Simulation summary

Q: What does GGA-PBEsol give for cubic In2WBr6 (space group Fm-3m, cubic)?
A: The volume per atom is 28.4 Å³ per atom.

Q: What does rev-vdW-DF2 give for hexagonal MoReTe4 (space group P-6m2, hexagonal)?
A: The volume per atom is 25.5 Å³ per atom.

Task: estimate the MACE-MPA-0 (machine-learned potential) result for rhombohedral Sn5Ge2Si3 (space group R3m, rhombohedral).
Answer: volume per atom 28.0 Å³ per atom

Task: estimate the DFT-LDA result for hexagonal Pt2Ga (space group P63/mmc, hexagonal).
Answer: volume per atom 14.6 Å³ per atom
In experiments on Pt2Ga (Pmma), the volume is 14.74 Å³/atom (diffraction).